Computed values

Crystal & Symmetry & Case & Method & Remark & Result & experimental value \\
\hline
K3Na2AlGe2S8 & P1 & temperature: 300 & r2SCAN meta-GGA & - & lattice thermal conductivity in its best direction at 300 K by the Boltzmann equation in r2SCAN 0.65 W/(m K); mean lattice thermal conductivity with one isotope of each element at 300 K by the Boltzmann equation in r2SCAN 0.51 W/(m K); share of the heat-carrying phonons' scattering that is by four-phonon collisions at 300 K by the Boltzmann equation in r2SCAN 17.1 %; free path beyond which half of the heat is carried at 300 K by the Boltzmann equation in r2SCAN 5.9 nm; lattice thermal conductivity along a at 300 K by the Boltzmann equation in r2SCAN 0.47 W/(m K); lattice thermal conductivity along b at 300 K by the Boltzmann equation in r2SCAN 0.51 W/(m K) & - \\
AlCr(BO3)2 & R-3 & temperature: 300, grain: 20 & r2SCAN meta-GGA & without scattering by spins & lattice thermal conductivity in its best direction at 300 K by the Boltzmann equation in r2SCAN 42.71 W/(m K); mean lattice thermal conductivity with one isotope of each element at 300 K by the Boltzmann equation in r2SCAN 41.44 W/(m K); lattice thermal conductivity along a at 300 K by the Boltzmann equation in r2SCAN 42.71 W/(m K); lattice thermal conductivity along b at 300 K by the Boltzmann equation in r2SCAN 42.71 W/(m K); lattice thermal conductivity along c at 300 K by the Boltzmann equation in r2SCAN 36.72 W/(m K) & - \\
Mg2SnSe4 & Cmmm & temperature: 300 & r²SCAN+rVV10 & - & lattice thermal conductivity in its best direction at 300 K by the Boltzmann equation in r2SCAN 5.38 W/(m K); mean lattice thermal conductivity with one isotope of each element at 300 K by the Boltzmann equation in r2SCAN 3.43 W/(m K); share of the heat-carrying phonons' scattering that is by four-phonon collisions at 300 K by the Boltzmann equation in r2SCAN 5.9 %; free path beyond which half of the heat is carried at 300 K by the Boltzmann equation in r2SCAN 18.4 nm; lattice thermal conductivity along a at 300 K by the Boltzmann equation in r2SCAN 2.32 W/(m K); lattice thermal conductivity along b at 300 K by the Boltzmann equation in r2SCAN 2.38 W/(m K) & - \\
CsAgIn2Te4 & C2/c & - & r²SCAN+rVV10 & - & lattice thermal conductivity in its best direction at 300 K by the Boltzmann equation in r2SCAN 0.43 W/(m K) & - \\
Ba4In2Te2Se5 & P4/mbm & - & r²SCAN+rVV10 & - & lattice thermal conductivity in its best direction at 300 K by the Boltzmann equation in r2SCAN 1.02 W/(m K) & - \\
Be2BPN4 & Pc & temperature: 300 & r2SCAN meta-GGA & - & lattice thermal conductivity in its best direction at 300 K by the Boltzmann equation in r2SCAN 211.78 W/(m K); mean lattice thermal conductivity with one isotope of each element at 300 K by the Boltzmann equation in r2SCAN 204.93 W/(m K); share of the heat-carrying phonons' scattering that is by four-phonon collisions at 300 K by the Boltzmann equation in r2SCAN 1.5 %; free path beyond which half of the heat is carried at 300 K by the Boltzmann equation in r2SCAN 219.2 nm; lattice thermal conductivity along a at 300 K by the Boltzmann equation in r2SCAN 190.49 W/(m K); lattice thermal conductivity along b at 300 K by the Boltzmann equation in r2SCAN 197.57 W/(m K) & - \\
Nd3O4F & R-3m & temperature: 300 & r2SCAN meta-GGA & - & lattice thermal conductivity in its best direction at 300 K by the Boltzmann equation in r2SCAN 3.83 W/(m K); mean lattice thermal conductivity with one isotope of each element at 300 K by the Boltzmann equation in r2SCAN 3.46 W/(m K); share of the heat-carrying phonons' scattering that is by four-phonon collisions at 300 K by the Boltzmann equation in r2SCAN 15.4 %; free path beyond which half of the heat is carried at 300 K by the Boltzmann equation in r2SCAN 9.5 nm; lattice thermal conductivity along a at 300 K by the Boltzmann equation in r2SCAN 3.83 W/(m K); lattice thermal conductivity along b at 300 K by the Boltzmann equation in r2SCAN 3.83 W/(m K) & - \\
CaBe2N2 & I4/mcm & temperature: 300 & r2SCAN meta-GGA & - & lattice thermal conductivity in its best direction at 300 K by the Boltzmann equation in r2SCAN 19.54 W/(m K); mean lattice thermal conductivity with one isotope of each element at 300 K by the Boltzmann equation in r2SCAN 15.98 W/(m K); share of the heat-carrying phonons' scattering that is by four-phonon collisions at 300 K by the Boltzmann equation in r2SCAN 15.6 %; free path beyond which half of the heat is carried at 300 K by the Boltzmann equation in r2SCAN 12.3 nm; lattice thermal conductivity along a at 300 K by the Boltzmann equation in r2SCAN 19.54 W/(m K); lattice thermal conductivity along b at 300 K by the Boltzmann equation in r2SCAN 19.54 W/(m K) & - \\
corundum (Al2O3) & - & temperature: 300, grain: 20 & r2SCAN meta-GGA & - & lattice thermal conductivity in its best direction at 300 K by the Boltzmann equation in r2SCAN 38.73 W/(m K); mean lattice thermal conductivity with one isotope of each element at 300 K by the Boltzmann equation in r2SCAN 36.50 W/(m K); share of the heat-carrying phonons' scattering that is by four-phonon collisions at 300 K by the Boltzmann equation in r2SCAN 3.1 %; free path beyond which half of the heat is carried at 300 K by the Boltzmann equation in r2SCAN 51.3 nm; lattice thermal conductivity along a at 300 K by the Boltzmann equation in r2SCAN 35.30 W/(m K); lattice thermal conductivity along b at 300 K by the Boltzmann equation in r2SCAN 35.30 W/(m K) & thermal conductivity = 0.3 W/(cm K) (corundum, in the basal plane, 298 K) \\
MgO & Fm-3m & - & r2SCAN meta-GGA & - & lattice thermal conductivity in its best direction at 300 K by the Boltzmann equation in r2SCAN 58.11 W/(m K); ratio of the lattice thermal conductivity to the linear expansion at 300 K in r2SCAN 5.42 MW/m & - \\
Tm2O3 & R-3c & temperature: 300 & r2SCAN meta-GGA & - & lattice thermal conductivity in its best direction at 300 K by the Boltzmann equation in r2SCAN 15.32 W/(m K); mean lattice thermal conductivity with one isotope of each element at 300 K by the Boltzmann equation in r2SCAN 15.01 W/(m K); share of the heat-carrying phonons' scattering that is by four-phonon collisions at 300 K by the Boltzmann equation in r2SCAN 3.7 %; free path beyond which half of the heat is carried at 300 K by the Boltzmann equation in r2SCAN 136.5 nm; lattice thermal conductivity along a at 300 K by the Boltzmann equation in r2SCAN 15.32 W/(m K); lattice thermal conductivity along b at 300 K by the Boltzmann equation in r2SCAN 15.32 W/(m K) & Tm2O3 (Ia-3): thermal conductivity = 9.64 W/(m K) (300 K) \\
ScP3O9 & Cc & - & r2SCAN meta-GGA & - & lattice thermal conductivity in its best direction at 300 K by the Boltzmann equation in r2SCAN 1.78 W/(m K) & - \\
Mg2Ge3O8 & P6_3mc & temperature: 300 & r2SCAN meta-GGA & - & lattice thermal conductivity in its best direction at 300 K by the Boltzmann equation in r2SCAN 15.34 W/(m K); mean lattice thermal conductivity with one isotope of each element at 300 K by the Boltzmann equation in r2SCAN 13.64 W/(m K); share of the heat-carrying phonons' scattering that is by four-phonon collisions at 300 K by the Boltzmann equation in r2SCAN 2.0 %; free path beyond which half of the heat is carried at 300 K by the Boltzmann equation in r2SCAN 60.1 nm; lattice thermal conductivity along a at 300 K by the Boltzmann equation in r2SCAN 15.34 W/(m K); lattice thermal conductivity along b at 300 K by the Boltzmann equation in r2SCAN 15.34 W/(m K) & - \\
orthorhombic MgGeN2 & Pna21 & temperature: 300 & r2SCAN meta-GGA & - & lattice thermal conductivity in its best direction at 300 K by the Boltzmann equation in r2SCAN 67.65 W/(m K); mean lattice thermal conductivity with one isotope of each element at 300 K by the Boltzmann equation in r2SCAN 72.23 W/(m K); share of the heat-carrying phonons' scattering that is by four-phonon collisions at 300 K by the Boltzmann equation in r2SCAN 1.9 %; free path beyond which half of the heat is carried at 300 K by the Boltzmann equation in r2SCAN 280.3 nm; lattice thermal conductivity along a at 300 K by the Boltzmann equation in r2SCAN 62.60 W/(m K); lattice thermal conductivity along b at 300 K by the Boltzmann equation in r2SCAN 66.10 W/(m K) & - \\
RuBO3 & R-3c & temperature: 300 & r2SCAN meta-GGA & without scattering by spins & lattice thermal conductivity in its best direction at 300 K by the Boltzmann equation in r2SCAN 50.79 W/(m K); mean lattice thermal conductivity with one isotope of each element at 300 K by the Boltzmann equation in r2SCAN 52.17 W/(m K); lattice thermal conductivity along a at 300 K by the Boltzmann equation in r2SCAN 50.79 W/(m K); lattice thermal conductivity along b at 300 K by the Boltzmann equation in r2SCAN 50.79 W/(m K); lattice thermal conductivity along c at 300 K by the Boltzmann equation in r2SCAN 46.50 W/(m K) & - \\
TaIrGe & F-43m & temperature: 300 & r2SCAN meta-GGA & - & lattice thermal conductivity in its best direction at 300 K by the Boltzmann equation in r2SCAN 34.78 W/(m K); mean lattice thermal conductivity with one isotope of each element at 300 K by the Boltzmann equation in r2SCAN 36.25 W/(m K); share of the heat-carrying phonons' scattering that is by four-phonon collisions at 300 K by the Boltzmann equation in r2SCAN 4.3 %; free path beyond which half of the heat is carried at 300 K by the Boltzmann equation in r2SCAN 81.6 nm; lattice thermal conductivity along a at 300 K by the Boltzmann equation in r2SCAN 34.78 W/(m K); lattice thermal conductivity along b at 300 K by the Boltzmann equation in r2SCAN 34.78 W/(m K) & - \\